DFT results

Crystal	Symmetry	System	Functional	Result	lab value
AcTiO3	Pnma	(001) surface	DFT (r2SCAN)	electron work function 2.78 eV	-
CaMgAu₄O₈	I4̄	-	DFT (r2SCAN)	volume 12.3 Å³/atom	-
Tl₄PbBi₃	I4/mcm	-	DFT (r2SCAN)	enthalpy of formation 0.02 eV atom⁻¹	-
(2 1 1)-oriented Y₂Au₆Cd surface	Immm	-	DFT (r2SCAN)	surface energy γ 1.02 J/m^2	-
Pd4Au3In	I4/mmm	-	DFT (r2SCAN)	net magnetic moment μ 0.00 μ_B/atom	-
Be₃PtTe₄	P4₂/mmc	-	r2SCAN+rVV10	volume 23.3 Å³/atom	-
MnN	P63mc	-	DFT (r2SCAN)	bulk modulus B0 146 GPa	MnN (I4/mmm): bulk modulus 173 GPa (powder, X-ray diffraction in a diamond anvil cell)
BeAlAsTe	R3m	-	hybrid DFT (HSE06)	theoretical energy band gap 2.34 eV	-